Benchmark for YbPd2Si (Pnma)

Volume
- calculated, DFT-r2SCAN: 17.36 Å³/atom
- calculated, PET-OMat-S (machine-learned potential): 17.27 Å³/atom
- calculated, DFT-PBEsol: 16.94 Å³/atom
- measured: 16.92 Å³/atom (298 K, diffraction)